r2SCAN+D3(BJ) run on brucite MgH2O2 [P-3m1], +1.2% shear strain between [11-20] and [1-100] finished: average distance from each atom to its closest neighbor = 1.185 Å, minimum distance from H to its nearest neighbors = 0.963 Å, maximum first-shell bond length around hydrogen = 0.963 Å
PET-OMAD-S (machine-learned potential) run on rocksalt sodium hydride, at 6 GPa (remark: without LO-TO splitting) finished: ω_max(Γ) = 599 cm^-1; vs observed: NaH (Fm-3m) at ambient pressure: highest zone-centre phonon = 500.3 cm⁻¹ (powder, zone-centre TO phonon)